Computed values

compound & space group & case & theory & remark & ω_max(Γ) [cm⁻¹] & measured \\
\hline
SnGeO2 & No. 99 & biaxial ε_∥ = -1.5%, (001) plane & r²SCAN+rVV10 & without LO-TO splitting & 527 & - \\
Ca3GeO5 & No. 215 & - & HSE12 & without LO-TO splitting & 818 & - \\
chalcopyrite MgSiN2 & I-42d & +4.5% uniaxial strain along [110] & DFT (PBEsol) & without LO-TO splitting & 858 & unstrained MgSiN2 (wurtzite-derived orthorhombic, Pna21): highest zone-centre phonon = 1026 cm⁻¹ (powder, Raman) \\
CrNi5 & No. 65 & - & DFT (PBEsol) & without LO-TO splitting & 297 & - \\
dimolybdenum carbide & No. 164 & - & r2SCAN meta-GGA & without LO-TO splitting & 600 & - \\
CsRb2MgBr5 & No. 71 & biaxial ε_∥ = +1.5%, (100) plane & DFT (PBEsol) & without LO-TO splitting & 254 & - \\
In5As4Sb & I-4 & - & GFN1-xTB (tight binding) & without LO-TO splitting & 227 & - \\
Nb2MoZn & No. 123 & -1.5% [110] uniaxial strain & PET-OMat-S (machine-learned potential) & without LO-TO splitting & 239 & - \\
CaAu2P4 & I4/mmm & - & DFT (PBEsol) & without LO-TO splitting & 445 & - \\
RhCuTe4 & No. 10 & P = 8 GPa & DFT (PBEsol) & without LO-TO splitting & 226 & - \\
Sc2Ni2Si & No. 71 & biaxial ε_∥ = -0.75%, (001) plane & SevenNet-l3i5 (machine-learned potential) & without LO-TO splitting & 403 & - \\
Nb7Au & No. 123 & P = 16 GPa & HSE06 hybrid DFT & without LO-TO splitting & 276 & - \\